Calculated properties

PET-OMAD-S (machine-learned potential) run on α-MoSi2 [I4/mmm] finished: Debye temperature from elastic constants = 693.5 K; vs lab value: Debye temperature 759 K (single crystal, from elastic constants, from pulse-echo elastic constants at room temperature)
DFT-LDA run on body-centered cubic Ta finished: N(E) within ~0.2 eV of EF = 1.275 states/eV per atom, Fermi-surface average of vF = 6.356 10⁵ m/s
r²SCAN run on hexagonal Nb3Te4 [P6_3/m, No. 176], under uniaxial strain of -2% in the [1-100] direction finished: mean atomic volume = 26.2 Å³/atom; vs lab value: unstrained Nb3Te4 (P63/m): volume 25.69 Å³/atom (diffraction)
PET-OMat-S+D3(BJ) (machine-learned potential) run on hexagonal WMoSe4 [P-6m2, No. 187], under biaxial strain of +1.5% in the (0001) plane finished: frequency of the lowest Γ-point optical mode (negative values denote imaginary frequencies) = 23.72 cm⁻¹
GGA-PBEsol run on trigonal MgZn4O5 [P3m1, No. 156], ordered P3m1 structure with 10% unlike-atom pairs finished: ρ = 5.121 g cm⁻³, average nearest-neighbor distance ⟨dNN⟩ = 1.973 angstrom, lattice parameter a = 3.247 angstrom, lattice parameter c = 25.98 angstrom
GLLB-SC run on tetragonal ScZnAlC2 [P-4m2, No. 115], under 4 GPa pressure finished: calculated electronic band gap = 1.72 eV
PET-OMAD-S (machine-learned potential) run on hexagonal InSn2N [P6_3/mmc, No. 194] finished: B0 = 58 GPa
optB88-vdW run on Zr3ScN [Cmcm] (remark: doubtful: it includes the strain energy of another functional's geometry) finished: E_f = -0.88 eV per atom
HSE06@PBE run on wurtzite AlSb [P6_3mc, No. 186], under biaxial strain of +0.75% in the (0001) plane finished: calculated electronic band gap = 1.53 eV; vs lab value: unstrained AlSb (phase not stated): band gap 1.65 eV (77 K, indirect)
r²SCAN run on trigonal In2NSb [P3m1, No. 156] (remark: doubtful) finished: N(E) within ~0.2 eV of EF = 0.235 states/eV per atom, Fermi-surface average of vF = 8.917 10⁵ m/s
SevenNet-0 (machine-learned potential) run on cubic Pb2HfTiO6 [Fm-3m, No. 225] finished: frequency of the lowest Γ-point optical mode (negative values denote imaginary frequencies) = -137.8 cm⁻¹
GGA-PBE run on rhombohedral Pb2BiTaO6 [R-3, No. 148] finished: mean atomic volume = 15.5 Å³/atom
GGA-PBE run on orthorhombic SnGe2O6 [C222, No. 21], under 8 GPa pressure (remark: doubtful) finished: hole eff. mass (directional harmonic avg.) = 1.739 m₀
r²SCAN run on cubic K2TeI6 [Fm-3m, No. 225] finished: ρ = 4.015 g cm⁻³, average nearest-neighbor distance ⟨dNN⟩ = 3.208 angstrom, lattice parameter a = 11.70 angstrom, average K-site bond length (12 nearest neighbors) = 4.135 angstrom
GGA-PBE run on hexagonal Cu2CoSe3 [P-6m2, No. 187] finished: E_f = -0.04 eV per atom
GGA-PBEsol run on rhombohedral Sc3In3GaN7 [R3m, No. 160], under biaxial strain of +2.25% in the (0001) plane finished: lattice parameter a = 3.272 angstrom, lattice parameter c = 54.02 angstrom, ρ = 6.438 g cm⁻³, average nearest-neighbor distance ⟨dNN⟩ = 2.268 angstrom, shortest Ga–neighbor distance in the first coordination shell = 2.211 angstrom, maximum first-shell bond length around gallium = 2.215 angstrom
GGA-PBE run on tetragonal Zr2Ga3Al3 [I-4m2, No. 119], under biaxial strain of +0.8% in the (001) plane finished: N(E) within ~0.2 eV of EF = 0.266 states/eV per atom
r²SCAN run on trigonal Ni2Al3 [P-3m1, No. 164], lattice fixed to that of Pt2Al3 (remark: without LO-TO splitting) finished: top zone-centre optical mode = 279 cm⁻¹
PET-MAD-S 1.6 (machine-learned potential) run on AgCuHgI4 [P222], -1% biaxial strain in the (001) plane finished: mean atomic volume = 35.7 Å³/atom
GGA-PBEsol run on tetragonal MgZnO2 [P4/mmm, No. 123], under uniaxial strain of +3% in the [110] direction finished: E_strained − E_unstrained = 4.575 meV/atom, uniaxial normal stress (compression negative) = 5.045 GPa
GGA-PBE run on Zr2V3C2N3 [I4mm], on the lattice of Zr2Nb3C2N3 finished: N(E) within ~0.2 eV of EF = 0.790 states/eV per atom, spin polarization near EF = 32.65 %
PET-OMAD-S (machine-learned potential) run on hexagonal Ti2InC [P6_3/mmc, No. 194] finished: mean atomic volume = 14.7 Å³/atom
GFN1-xTB (tight binding) run on monoclinic SnSi4Ge5 [Cm, No. 8] (remark: without LO-TO splitting) finished: top zone-centre optical mode = 345 cm⁻¹
PET-MAD-S 1.6 (machine-learned potential) run on orthorhombic Ti2WRu3 [Cmmm, No. 65], under uniaxial strain of -1% in the [100] direction finished: mean atomic volume = 14.7 Å³/atom
PET-OMat-S (machine-learned potential) run on NdPtSn [P-62m] finished: mean atomic volume = 23.3 Å³/atom
MS2 run on trigonal K3NaW2O6 [P-3, No. 147] finished: E_f = -1.77 eV per atom
DFT-LDA run on PdBr2 [C2/c] finished: mean atomic volume = 24.8 Å³/atom; vs lab value: volume 27.39 Å³/atom (diffraction)
GGA-PBE run on tetragonal ScInAl2N4 [I-4, No. 82] finished: frequency of the lowest Γ-point optical mode (negative values denote imaginary frequencies) = 184.6 cm⁻¹, relative permittivity εr (electronic contribution, averaged over directions) = 6.012, mean long-wavelength refractive index = 2.452, birefringence (ne − no) = -0.058
GGA-PBE run on trigonal SnSi5 [P3m1, No. 156] finished: mean atomic volume = 22.8 Å³/atom
GGA-PBEsol run on ZrNCl, sheet finished: electron affinity χ = 4.75 eV
PBE+D3(BJ) run on hexagonal WMoS4 [P-6m2, No. 187], +3% biaxial (0001) strain at constant perpendicular cell length finished: calculated electronic band gap = 0.46 eV; vs lab value: unstrained WMoS4 (alloy, P63/mmc): band gap 1.4 eV (photoluminescence at ambient conditions)
DFT-LDA run on hexagonal VSSe [P-6m2, No. 187], under biaxial strain of +2% in the (0001) plane finished: net spin moment = 0.20 μB per atom